Computed values

AM05 gives AlLaSe2 (Cm, No. 8) (under 1.5 GPa pressure) a mean atomic volume of 23.5 Å3/atom. WC predicts that cubic perovskite CaO3Sn (Pm-3m, No. 221) has a mean atomic volume of 13.0 Å3/atom. Measurements on CaO3Sn (Pm-3m) find a volume of 10.97 Å³/atom (diffraction).